- calcium copper phosphide CaCuP in P6_3/mmc: PET-MAD-S 1.6 (machine-learned potential) volume 18.3 Å^3/atom
- manganese tin carbide Mn3SnC in Pm-3m: PET-OMat-S (machine-learned potential) volume 11.8 Å^3/atom
- Si6GeSn5 in P3m1, biaxially strained by -3% in the (0001) plane: PET-OMat-S+D3(BJ) (machine-learned potential) volume 24.9 Å^3/atom
- barium zirconium lead oxide Ba2ZrPbO6 in P4/mmm: MACE-MPA-0 (machine-learned potential) volume 15.9 Å^3/atom
- ordered Cd0.5Zn0.5Te in R3m, biaxially strained by -3% in the (0001) plane: SevenNet-0+D3(BJ) (machine-learned potential) volume 30.3 Å^3/atom
- NbTi3O8 in C2/m: PET-OMat-S (machine-learned potential) volume 11.1 Å^3/atom
- niobium molybdenum nitride Nb2MoN3 in P-6m2, -1.5% [1-100] uniaxial strain: MACE-MPA-0 (machine-learned potential) volume 10.6 Å^3/atom
- chalcopyrite CdGeP2 in I-42d: PET-MAD-S 1.6 (machine-learned potential) volume 22.5 Å^3/atom; vs experimental value: volume 22.15 Å³/atom (diffraction)
- beta′-MgAg, -1.5% [110] uniaxial strain: EAM (force field) volume 19.7 Å^3/atom; vs experimental value: unstrained MgAg (Pm-3m): volume 18.16 Å³/atom (diffraction)
- tin arsenide Sn3As4 in Fd-3m: rev-vdW-DF2 volume 28.7 Å^3/atom
- Ge3N4 in I-43d: SevenNet-0 (machine-learned potential) volume 11.6 Å^3/atom
- praseodymium titanium aluminum oxide Pr2TiAlO6 in R-3: DFT (PBE) volume 11.5 Å^3/atom
- TiPd2Zn in P4/mmm, +3% biaxial strain in the (001) plane: PET-OMAD-S (machine-learned potential) volume 15.1 Å^3/atom
- YIn2Al2N5 in Cm: DFT (PBE) volume 14.0 Å^3/atom
- Nb2O2F3 in C2/c, biaxially strained by +2% in the (001) plane: DFT (PBE) volume 13.4 Å^3/atom; vs experimental value: unstrained Nb2O2F3 (C2/c): volume 12.79 Å³/atom (296 K, diffraction)
- t-HfO2: DFT (r2SCAN) volume 10.9 Å^3/atom; vs experimental value: HfO2 (P21/c): volume 11.53 Å³/atom (diffraction)
- lead beryllium tin telluride Pb2BeSn2Te5 in P4mm: DFT (PBEsol) volume 29.1 Å^3/atom
- α-quartz SiO2 in P3121: rigid-ion Morse (force field) volume 12.7 Å^3/atom; vs experimental value: volume 12.56 Å³/atom (298 K, diffraction)
- Ba2SrTi3O9 in P3m1, -1% uniaxial strain along [1-100]: rigid-ion Morse (force field) (remark: doubtful) volume 12.5 Å^3/atom
- LaRu3Pb2 intermetallic in P6/mmm: DFT (PBEsol) volume 20.5 Å^3/atom
- CdTe in P6222: DFT (PBEsol) (remark: doubtful) volume 30.4 Å^3/atom; vs experimental value: CdTe (F-43m): volume 34.01 Å³/atom (diffraction)
- NbMoSe2S2 in P-6m2: GFN1-xTB (tight binding) (remark: doubtful: it relaxed to a cell whose proportions differ from the given one's by over 8%) volume 17.7 Å^3/atom
- RuCoGaAl in P4mm: MACE-MPA-0 (machine-learned potential) volume 12.9 Å^3/atom
- Na3HF2 in C2/m, -1.6% uniaxial strain along [100]: PET-OMAD-S (machine-learned potential) volume 12.7 Å^3/atom